Simulation summary

Q: What does PBE give for gamma-TiAl [P4/mmm]?
A: The average volume per atom is 16.2 Å3/atom.

Q: What does PBEsol give for WC-type NbN?
A: The average volume per atom is 10.7 Å3/atom.
Experiment gives it a volume of 10.44 Å³/atom (diffraction).

Task: estimate the PBE result for BaPbOS [R3m] (+2% [0001] uniaxial strain).
Answer: average volume per atom 25.3 Å3/atom

Task: estimate the PBE result for PdNi7Ge7Si [Pm] ((001) biaxial strain, ε = -1.6%).
Answer: average volume per atom 13.7 Å3/atom

Task: estimate the PBEsol result for Ti3Mo2Cu5 [P3m1] (under 15 GPa).
Answer: average volume per atom 12.7 Å3/atom

Q: What does PET-OMat-S (machine-learned potential) give for ordered Sn0.125Ge0.625Si0.25 [Cm]?
A: The average volume per atom is 24.2 Å3/atom.

Task: estimate the PBE result for rutile HfO2 ((001) biaxial strain, ε = -2%).
Answer: average volume per atom 12.4 Å3/atom
Experiment gives unstrained HfO2 (P21/c) a volume of 11.53 Å³/atom (diffraction).

Q: What does PBEsol give for ZrGeO4 [Cmmm] (+2% [100] uniaxial strain)?
A: The average volume per atom is 11.3 Å3/atom.
Experiment gives unstrained ZrGeO4 (I41/a) a volume of 10.41 Å³/atom (diffraction).

Task: estimate the PET-OMat-S (machine-learned potential) result for Fe3CoS2Se2 [Pm] (-3% [100] uniaxial strain).
Answer: average volume per atom 13.3 Å3/atom

Task: estimate the LDA result for GeO2 [P4_12_12] (under 6 GPa).
Answer: average volume per atom 10.8 Å3/atom
When GeO2 (P42/mnm) at ambient pressure is measured, the volume is 9.23 Å³/atom (diffraction).

Task: estimate the LDA result for MgO [P6_3/mmc] (remark: doubtful: it relaxed to a cell whose proportions differ from the given one's by over 8%).
Answer: average volume per atom 16.1 Å3/atom
Experimentally, MgO (Fm-3m) has a volume of 9.35 Å³/atom (300 K, diffraction).

Task: estimate the LDA result for BaCd2PSb [P3m1].
Answer: average volume per atom 26.8 Å3/atom

Q: What does PBE give for CuZnS2 [Pmc2_1] (-0.75% [100] uniaxial strain)?
A: The average volume per atom is 19.0 Å3/atom.

Task: estimate the LDA result for ZnMnS2 [R3m] (remark: not the ground state).
Answer: average volume per atom 19.5 Å3/atom

Task: estimate the PET-OMat-S (machine-learned potential) result for Mg2Cd2HgS5 [P3m1].
Answer: average volume per atom 25.1 Å3/atom

Task: estimate the PBE result for Tb2Fe11Ni6 [R-3m].
Answer: average volume per atom 13.2 Å3/atom

Q: What does PET-MAD-S 1.6 (machine-learned potential) give for HfV4C3 [P6_3/mmc] (-1% [0001] uniaxial strain)?
A: The average volume per atom is 11.1 Å3/atom.

Q: What does MACE-MPA-0 (machine-learned potential) give for NiAgAl2 [R-3m]?
A: The average volume per atom is 14.6 Å3/atom.

Q: What does PBEsol give for Co2PtNi [Cmmm]?
A: The average volume per atom is 11.8 Å3/atom.

Q: What does PET-OMAD-S (machine-learned potential) give for SrLuCuS3 [Cmcm] ((001) biaxial strain, ε = +3%)?
A: The average volume per atom is 21.3 Å3/atom.
As measured, unstrained SrLuCuS3 (Cmcm) has a volume of 21.15 Å³/atom (298 K, diffraction).

Task: estimate the PBEsol result for NaCrO2 [C2/m] (under 12 GPa).
Answer: average volume per atom 9.2 Å3/atom

Q: What does PBE give for NbRu3O8 [R-3] (-1.2% [1-100] uniaxial strain)?
A: The average volume per atom is 10.0 Å3/atom.

Q: What does r²SCAN give for In2GaAsSb2 [Pmn2_1] (+2.4% [100] uniaxial strain)?
A: The average volume per atom is 31.1 Å3/atom.

Q: What does PBE give for Au2HgSn [P-6m2] (under 0.5 GPa)?
A: The average volume per atom is 23.0 Å3/atom.

Q: What does MACE-MPA-0 (machine-learned potential) give for Ga3O4 [Fd-3m] (+1.6% [001] uniaxial strain)?
A: The average volume per atom is 11.4 Å3/atom.

Q: What does r²SCAN give for TaNb5Bi6 [Cm]?
A: The average volume per atom is 23.0 Å3/atom.

Q: What does PBE give for Fe2CoPt5Ni2 [P4mm] ((100) biaxial strain, ε = +0.5%)?
A: The average volume per atom is 13.7 Å3/atom.

Q: What does PBEsol give for anatase TiO2 [I41/amd] (-1.5% biaxial strain in the (100) plane)?
A: The average volume per atom is 11.1 Å3/atom.
Experiment gives unstrained TiO2 (I41/amd) a volume of 11.36 Å³/atom (diffraction).

Q: What does PET-MAD-S 1.6 (machine-learned potential) give for HfNbCN [P4/mmm]?
A: The average volume per atom is 11.5 Å3/atom.

Q: What does PBE+D3(BJ) give for TaMo3S8 [P-6m2] ((0001) biaxial strain, ε = -1.5%)?
A: The average volume per atom is 17.2 Å3/atom.

Task: estimate the r²SCAN result for InSc2AlN4 [I-4m2].
Answer: average volume per atom 11.1 Å3/atom

Q: What does PBEsol give for Sr2HfTiO6 [I4/m]?
A: The average volume per atom is 12.6 Å3/atom.